Simulation summary

Task: estimate the DFT (LDA) result for a two-dimensional crystal of HfZrS4 [P2/m] (2-layer).
Answer: electron affinity 5.51 eV

Q: What does DFT-PBEsol give for the (010) surface of Y2ScInN4 [C2/m] (5.0 Å film)?
A: The surface energy is 2.43 J/m2.

Q: What does DFT-PBEsol give for the (10-10) surface of Hf2TiCN2 [P-3m1] (11.0 Å film) (remark: doubtful: it includes the strain energy of another functional's geometry)?
A: The surface energy is 3.06 J/m2.

Task: estimate the DFT-PBE result for Fe2SeTe [P-6m2].
Answer: lattice constant a 4.010 Å, lattice constant c 5.057 Å, density 7.504 g/cm³, mean distance to the nearest neighbour 2.534 Å and shortest distance between two atoms 2.429 Å

Task: estimate the DFT-PBEsol result for a HgZnS2(11-20) slab [P3m1] (film 5.9 angstroms in thickness).
Answer: surface energy 0.29 J/m2

Q: What does DFT-HSE06 give for the (100) surface of GeSi2 [C2/m] (11.7 Å film, hydrogen-capped)?
A: The calculated smallest direct gap is 1.662 eV.

Q: What does DFT-PBE give for Rb2Mg2SbBi [P4mm]?
A: The lattice constant a is 4.964 Å and the lattice constant c is 8.737 Å.

Task: estimate the PBE+D3(BJ) result for MoSeTe [C2/m].
Answer: hole mass (harmonic mean over directions) 1.453 m_e

Q: What does DFT-PBEsol give for Ta5NbN6 [Cm] (remark: doubtful)?
A: The density of states within about 0.4 eV of the Fermi level is 0.114 states/eV per atom.

Q: What does revPBE give for the (0001) facet of scandium(III) oxide (Sc2O3) [R-3c] (film 4.7 angstroms in thickness)?
A: The ionization energy is 3.62 eV.

Q: What does DFT-PBE give for a SnSi3(100) slab [Pmma] (6.0 Å layer with hydrogen surface passivation)?
A: The surface energy relative to the bulk and H2 molecules is 0.129 J/m².

Q: What does DFT-PBEsol give for a TiCrN2(110) slab [P4/mmm] (film 8.3 angstroms in thickness)?
A: The mean distance to the nearest neighbour is 2.015 Å, the distance between the film's outermost nuclei is 6.322 Å and the shortest distance between two atoms is 1.941 Å.

Q: What does MACE-MPA-0 (machine-learned potential) give for the (11-20) surface of h-MgO [P63/mmc] (7.0 Å film)?
A: The surface energy is 1.10 J/m2.
Experiment gives MgO (Fm-3m) a mean surface energy of 1 J/m² (298 K, in vacuum or inert gas).

Task: estimate the DFT-PBE result for the neutral S(Cd) defect (site 1 of 2) in Cd2Zn3S5 [Cm] (30 atoms per supercell).
Answer: mean outward shift of the defect site's first shell of neighbours -0.036 Å and largest shift of a host atom 0.355 Å

Task: estimate the HSE06@PBE result for Al4As3P [P-43m].
Answer: calculated band gap 2.00 eV

Q: What does DFT-PBEsol give for the (001) facet of ruthenium oxide (RuO2) [Pa-3] (film 4.8 angstroms in thickness)?
A: The work function is 5.18 eV.
Experiment gives RuO2 (tetragonal, P42/mnm) a work function of 5.2 eV.

Q: What does HSE06@PBE give for InGaN2 [Pmc21]?
A: The calculated band gap is 1.72 eV.
Measurements on In0.5Ga0.5N (alloy, wurtzite, P63mc) find a band gap of 1.75 eV (film, 295 K, optical absorption).

Q: What does DFT-PBE give for the neutral N(C) defect in Zr3CN2 [I4/mmm] (30 atoms per supercell)?
A: The mean outward shift of the defect site's first shell of neighbours is 0.007 Å and the largest shift of a host atom is 0.017 Å.

Task: estimate the DFT (LDA) result for a body-centered cubic strontium(110) slab (film 6.6 angstroms in thickness) (remark: doubtful: it includes the strain energy of another functional's geometry).
Answer: surface energy 0.41 J/m2

Q: What does DFT-PBE give for a neutral Se-on-Ge antisite (next to 2 S and 1 Se) in a sheet of Ge2SSe (32-atom cell, from the pure elements) (remark: doubtful: it includes the strain energy of another functional's geometry)?
A: The formation energy is 1.80 eV.

Q: What does MACE-MPA-0 (machine-learned potential) give for AgSe3 [Im-3m]?
A: The bulk modulus is 61 GPa.

Q: What does DFT-r2SCAN give for the (111) surface of cuprite-type Ag2O [Pn-3m] (5.4 Å film)?
A: The surface energy is 0.67 J/m2.

Task: estimate the PET-OMat-S (machine-learned potential) result for Ti2CrWC4 [R-3m].
Answer: elastic constant C44 175.6 GPa, highest zone-centre vibration of the computed cell 676.2 cm⁻¹, Poisson's ratio (Hill average) 0.244, longitudinal speed of sound in a polycrystal 7.636 km/s, transverse speed of sound in a polycrystal 4.446 km/s and elastic Debye temperature 685.0 K

Task: estimate the DFT-PBE result for the (100) surface of LiCoAs [P4/nmm] (9.4 Å film).
Answer: mean distance to the nearest neighbour 2.415 Å, distance between the film's outermost nuclei 7.907 Å and shortest distance between two atoms 2.247 Å

Task: estimate the HSE06@PBE result for a film, in (110) orientation, of barium monosulfide (BaS) (about 11 Å thick, with lead in place of the outermost barium).
Answer: calculated smallest direct gap 1.316 eV

Q: What does HSE06@PBE give for a SnGeO4(010) slab [P21/c] (film 9.4 angstroms in thickness)?
A: The calculated smallest direct gap is 3.051 eV.

Task: estimate the vdW-DF-C09 result for a HfZr4N5(001) slab [I4/m] (film 9.1 angstroms in thickness).
Answer: work function 2.06 eV

Task: estimate the revPBE result for the (010) facet of hafnium zirconate (HfZrO4) [Pmmn] (film 7.1 angstroms in thickness).
Answer: ionization energy 5.63 eV

Q: What does PBE+D3 give for a chalcopyrite zinc germanium diphosphide(110) slab (film 3.9 angstroms in thickness)?
A: The electron affinity is 4.34 eV.
Measurements on ZnGeP2 (I-42d) find an electron affinity of 3.58 eV.

Task: estimate the DFT-PBE result for a neutral Mg vacancy in MgZnO2 [P-4m2] (64-atom cell, from the pure elements).
Answer: formation energy 8.12 eV

Task: estimate the PET-OMAD-S (machine-learned potential) result for Ba2Sn5Ge [Amm2].
Answer: volume 29.7 Å³/atom

Task: estimate the DFT-PBE result for the neutral V(O) defect (next to 2 Ta) in TaAsO5 [P4/nmm] (28-atom cell, μi = μi(pure element)).
Answer: formation energy 6.51 eV